First-principles data

r2SCAN predicts that CdIn2GeN4 in Pmn21 (carriers: holes, per-atom: 0.05) has a r2SCAN T_c for p-type doping of 0.05 holes per atom of 0.0 K, a T_c (anisotropic, r2SCAN, 0.05 holes/atom) of 0.0 K, an e-ph coupling parameter for 0.05 doped holes per atom using the r²SCAN functional of 0.191 and a r2SCAN logarithmically averaged phonon energy ħω_log at a doping of 0.05 holes per atom of 27.1 meV.
r2SCAN+rVV10 gives MgHg4Te5 in I-4m2 a ρ of 7.05 g/cm³, a formation energy ΔE_cp relative to the most competing phases of 7 meV atom⁻¹ and an atomisation energy per atom of 2.04 eV/atom.
r2SCAN+rVV10 gives the (211) face of anti-Th3P4-type Y4Sb3 a surface energy σ of 1.2 J/m2.
perturbation theory (r2SCAN) predicts that ScAlCO in #166 (temperature: 600, bands: hse06, carriers: electrons, doping: 19) has an ion-clamped dielectric constant passed to AMSET of 7.8.
HSE06 gives SrCuSeF in #129 a calculated minimum direct band gap of 2.49 eV and a bandgap calculated with spin–orbit coupling (SOC) of 2.41 eV. As measured, SrCuSeF (P4/nmm) has a band gap of 2.8 eV (film, UV-vis-NIR optical transmission).
r2SCAN predicts that HfSnO4 in Cmmm has a κ_ph,a (300 K, r2SCAN BTE) of 27.13 W m⁻¹ K⁻¹, a component of the lattice thermal conductivity tensor along b at room temperature (DFT-r2SCAN, BTE) of 25.41 W m⁻¹ K⁻¹, a c-axis κ_lat at room temperature from first-principles Boltzmann transport (r²SCAN) of 46.77 W m⁻¹ K⁻¹, a thermal-conductivity-weighted median phonon mean free path at room temperature from r2SCAN BTE calculations of 75.7 nm, a mean κ_lat at room temperature with no phonon–isotope scattering (r2SCAN phonon BTE) of 33.73 W m⁻¹ K⁻¹ and a four-phonon scattering rate of heat-carrying phonons normalized to their total rate at room temperature (Boltzmann equation, r2SCAN functional) of 3.6 %.
r2SCAN+rVV10 gives pseudocubic CdIn2Se4 a volume per atom of 29 Å^3/atom.
perturbation theory (r2SCAN) gives CaCd2O3 in #71 an ion-clamped dielectric constant passed to AMSET of 4.8.
r2SCAN gives the (100) face of Dy2Fe15Co2C in #12 a surface energy σ of 2.2 J/m2.
r2SCAN gives Sr3WN3 in P63/m an elastic shear modulus of 33 GPa and a Young modulus of 84 GPa.
r2SCAN predicts that AgCuAl2Se4 in #121 has a ρ of 4.88 g/cm³, a formation energy ΔE_cp relative to the most competing phases of 34 meV atom⁻¹ and an atomisation energy per atom of 3.72 eV/atom.
r2SCAN+rVV10 predicts that Al4SiC4 in Pnma (temperature: 300) has a LTC in the direction of easiest heat flow at room temperature from the phonon Boltzmann equation at the r2SCAN level of 21.42 W m⁻¹ K⁻¹, a mean κ_lat at room temperature with no phonon–isotope scattering (r2SCAN phonon BTE) of 19.15 W m⁻¹ K⁻¹, a four-phonon scattering rate of heat-carrying phonons normalized to their total rate at room temperature (Boltzmann equation, r2SCAN functional) of 5.0 %, a thermal-conductivity-weighted median phonon mean free path at room temperature from r2SCAN BTE calculations of 66.8 nm, a κ_ph,a (300 K, r2SCAN BTE) of 18.73 W m⁻¹ K⁻¹ and a component of the lattice thermal conductivity tensor along b at room temperature (DFT-r2SCAN, BTE) of 21.42 W m⁻¹ K⁻¹.
HSE06+D3 predicts that As2Te3 in Pnma has a calculated minimum direct band gap of 0.66 eV, a ρ of 6.53 g/cm³ and a formation energy ΔE_cp relative to the most competing phases of 61 meV atom⁻¹. When As2Te3 (monoclinic, C2/m) is measured, the band gap is 1.0 eV (0 K) and the density is 6 g/cm³ (single crystal, 293 K).
strained cells' stresses (r2SCAN) gives SrGeSe2 in #26 a longitudinal modulus C_L as entered in AMSET of 74 GPa.
r2SCAN gives Ti8O2N3 in #12 a formation enthalpy of -1.8 eV/atom.
G0W0 with spin-orbit coupling gives AgZn2GaTe4 in #8 a calculated band-gap energy of 0.5 eV.